PBE+D3(BJ) gives a 2D form of γ-GaSe (No. 160) (2 layers thick) a mean distance to the nearest neighbour of 2.461 Å, a height between the outermost atoms of 12.75 Å and a mean spacing of the layers of 7.941 Å.

PET-OMAD-S (machine-learned potential) gives ReO3-type WO₃ a volume of 13.8 Å³/atom. Experimentally, WO3 (P21/c) has a volume of 13.22 Å³/atom (diffraction).

DFT-PBEsol gives a slab cut parallel to the (11-20) plane of TaC (~11 Å thick) a work function of 4.12 eV.

PET-OMat-S (machine-learned potential) gives Fe₂MnSi (No. 225) a volume of 10.9 Å³/atom. In the lab, it shows a volume of 10.92 Å³/atom (diffraction).

HSE06@PBE gives the (11-20) face of Al₂InAs₃ (No. 156) (4.2 Å thin film) a computed band gap of 2.50 eV.

SevenNet-0 (machine-learned potential) predicts that VHfSi₂Ge₂ (No. 22) has an energy of mixing from VSiGe and HfSiGe in the F222 structure of 40.46 meV/atom.

PBEsol+D3(BJ) gives the (110) surface of SrCaPBr (P4/mmm) (6.1 Å film) an electron affinity of 2.67 eV.

DFT (LDA) predicts that a sheet of FeCoTe2 (P-4m2) (2 layers) (remark: doubtful) has a work function of 4.22 eV.

DFT-PBEsol predicts that neutral V_Cu in Cu (No. 225) (relative to the pure elements, supercell of 27 atoms) has a defect formation energy of 1.15 eV. Experimentally, Cu (Fm-3m) has a vacancy formation energy of 1.26 eV (by positron annihilation).

r2SCAN+D3(BJ) gives a 2D form of 3R-In₂ZnS₄ (1L nanosheet) an energy of formation of -0.75 eV/atom.

RPBE gives the (0001) face of Mg₂CaSb₂ (No. 164) (22.7 Å thin film) (remark: doubtful: it includes the strain energy of another functional's geometry) a surface energy of 0.47 J/m2.

revPBE gives a sheet of Ta3MoS8 (remark: doubtful: it includes the strain energy of another functional's geometry) an energy of formation of -0.94 eV/atom.